LDA predicts that tetragonal cobalt aluminum germanide Co5Al4Ge in P4/mmm (remark: doubtful: it includes the strain energy of another functional's geometry) has a formation enthalpy of -0.51 eV/atom. AM05 gives Ta4Mo3 in P6/mmm a density of states within about 0.2 eV of the Fermi energy of 0.905 states/eV per atom. HSE06 gives tetragonal hafnium titanium silicide HfTiSi in P4/nmm (uniaxially strained by +2.4% along [110]) a lowest zone-centre optic mode frequency (negative when imaginary) of 103.5 cm-1. r2SCAN predicts that tetragonal magnesium scandium silicide MgScSi2 in P4/mmm has a theoretical band gap of 0.00 eV. PBEsol predicts that orthorhombic LaPt2Ag2 intermetallic in Fmmm has a density of states within about 0.4 eV of the Fermi energy of 0.390 states/eV per atom and a highest phonon frequency at q = 0 for the cell used in the calculation of 195.9 cm-1. HSE06 gives rhombohedral cadmium zinc sulfide CdZn3S4 in R3m (pressurized to 6 GPa) a theoretical band gap of 2.90 eV. When Cd0.25Zn0.75S (alloy, P63mc) is measured, the band gap is 3.2 eV (film, optical absorption). LDA gives cubic Sr4S3Se in Pm-3m an elastic constant C44 of 25.31 GPa, a Poisson's ratio (Voigt–Reuss–Hill average) of 0.240, a polycrystalline longitudinal sound velocity of 5.018 km/s, a vt (polycrystal) of 2.933 km/s and a ΘD (elastic) of 324.4 K. r2SCAN+rVV10 predicts that MgBe3C8 in Immm has a mass density of 1.974 g/cc, an average distance from each atom to its closest neighbor of 1.458 Å, a lattice parameter a of 4.693 Å, a b of 5.276 Å, a c lattice constant of 10.02 Å and an average distance between Mg and its 2 nearest neighbours of 2.021 Å. PBEsol gives tetragonal Ac2SeSCl2 in P-4m2 an average high-frequency dielectric constant of 5.024, a long-wavelength refractive index n∞ averaged over polarisation directions of 2.241 and a ne − no of 0.001. HSE06 predicts that spinel MgIn2O4 has a formation enthalpy of -1.98 eV/atom. MACE-MPA-0 (machine-learned potential) gives tetragonal aluminum hafnium nitride AlHf4N4 in I4/m a lowest zone-centre optic mode frequency (negative when imaginary) of 82.31 cm-1. PET-OMat-S (machine-learned potential) predicts that AlB4Sb5 in R3m has a Voigt–Reuss–Hill shear modulus of 51.34 GPa, a Hill Young's modulus EH of 126.8 GPa, an elastic constant C11 of 145.7 GPa, an elastic constant C12 of 28.91 GPa, an elastic constant C13 of 48.54 GPa and an elastic constant C33 of 183.2 GPa. HSE06 predicts that rhombohedral lead zirconium tantalum oxide Pb2ZrTaO6 in R3m has a V/N of 13.8 A^3/atom. SevenNet-0 (machine-learned potential) gives tetragonal Ti2ZnAl intermetallic in P4/mmm a bulk modulus of 129 GPa. HSE06 predicts that Zr6C2N in P-31m has a formation enthalpy of -0.92 eV/atom. BEEF-vdW gives rhombohedral magnesium cadmium palladium silicide MgCd3Pd6Si2 in R3m a density of states within about 0.4 eV of the Fermi energy of 0.305 states/eV per atom. LDA predicts that tetragonal silver indium chloride AgInCl4 in I-4 has a Voigt–Reuss–Hill shear modulus of 3.73 GPa, a Hill Young's modulus EH of 10.47 GPa, an elastic constant C11 of 22.23 GPa, an elastic constant C12 of 17.30 GPa and an elastic constant C13 of 16.09 GPa. HSE06 predicts that Mo3TiC2Sn2 in P3m1 (on the lattice of Nb3TiC2Sn2) has a theoretical band gap of 0.00 eV. PBEsol gives orthorhombic barium calcium zinc oxide BaCa2ZnO4 in Cmmm a bulk modulus of 99 GPa. PBEsol predicts that BaZnSbH in P3m1 has a harmonic average of the effective mass of holes over crystal directions of 0.190 m_e, a Voigt–Reuss–Hill shear modulus of 33.65 GPa, a Hill Young's modulus EH of 81.44 GPa, an elastic constant C11 of 113.2 GPa and an elastic constant C12 of 27.59 GPa. r2SCAN+SOC predicts that tetragonal calcium copper platinum silicide CaCuPtSi2 in I-4m2 (+1.2% equibiaxial strain in (001)) has a V/N of 16.9 A^3/atom. HSE06 gives CdZn3Se3Te in P3m1 a theoretical band gap of 1.39 eV. mBEEF predicts that orthorhombic lead cadmium sulfide Pb2CdS3 in Immm (remark: doubtful: it includes the strain energy of another functional's geometry) has a formation enthalpy of -0.55 eV/atom. PBEsol gives orthorhombic hafnium zirconium molybdenum nitride Hf2ZrMoN4 in Pmmm a bulk modulus of 292 GPa.